Calculated properties

PET-OMAD-S (machine-learned potential) predicts that CdHgAsBr (space group R3m) has a mean atomic volume of 30.9 Å³/atom.
When PtTi (Pm-3m) is measured, the volume is 16.26 Å³/atom (diffraction). PBE gives PtTi (space group P4/mmm) a mean atomic volume of 15.9 Å³/atom.
Experiment gives PdSe (P42/mbc) a volume of 19.50 Å³/atom (153 K, diffraction). PBEsol predicts that PdSe (space group Fm-3m) has a mean atomic volume of 17.5 Å³/atom.
PET-MAD-S 1.6 (machine-learned potential) gives ScBP2 (space group C2/m) a mean atomic volume of 14.8 Å³/atom.